DFT results

Task: estimate the optB88-vdW result for Ba2BiTaO6 (R-3) (+2% uniaxial strain along [0001]).
Answer: volume 16.3 Å³/atom

Q: What does GGA-PBEsol give for hexagonal close-packed osmium (remark: without LO-TO splitting)?
A: The highest Γ-point phonon frequency is 223 cm-1.

Q: What does r²SCAN give for Ga2S3 (R-3)?
A: The volume is 18.7 Å³/atom.
Experimentally, Ga2S3 (Cc) has a volume of 21.34 Å³/atom (294 K, diffraction).

Task: estimate the DFT-LDA result for trigonal BAl₅N₅P (P3m1, No. 156) (+0.8% axial strain in the [0001] direction).
Answer: calculated lowest direct bandgap 1.517 eV

Task: estimate the GGA-PBE result for NdS (Fm-3m) (-1.2% uniaxial strain along [001]) (remark: without LO-TO splitting).
Answer: highest Γ-point phonon frequency 257 cm-1

Task: estimate the PBE+D3(BJ) result for hexagonal WReS₄ (P6̄m2, No. 187).
Answer: density of states within about 0.2 eV of the Fermi energy 0.587 states/eV per atom

Q: What does GGA-PBE give for orthorhombic Fe₄Co₃Ni (Pmm2, No. 25) (+2% biaxial strain parallel to (010), zero out-of-plane strain)?
A: The density of states within about 0.2 eV of the Fermi energy is 1.019 states/eV per atom, the spin polarisation of the electronic states near the Fermi level is -69.33 % and the highest spin magnetic moment among all atomic sites is 2.627 μB.

Q: What does r²SCAN+D3(BJ) give for trigonal Sn₃S₅Se (P3m1, No. 156)?
A: The hole effective mass (harmonic mean over directions) is 0.595 mₑ.

Q: What does PET-OMat-S (machine-learned potential) give for rhombohedral copper antimony ditelluride (R3̄m, No. 166)?
A: The E_form is -0.02 eV/atom.

Q: What does GFN1-xTB (tight binding) give for trigonal ZrPtSe₄ (P3̄m1, No. 164) (remark: doubtful: it relaxed to a cell whose proportions differ from the given one's by over 8%)?
A: The volume is 21.1 Å³/atom.

Q: What does optB88-vdW give for Ta5Nb (Pmmm)?
A: The density of states within about 0.2 eV of the Fermi energy is 1.131 states/eV per atom.

Task: estimate the DFT-LDA result for Ru3Cu3Al2 (R-3m).
Answer: density of states within about 0.2 eV of the Fermi energy 0.944 states/eV per atom, spin polarisation of the electronic states near the Fermi level 16.29 % and highest spin magnetic moment among all atomic sites 0.837 μB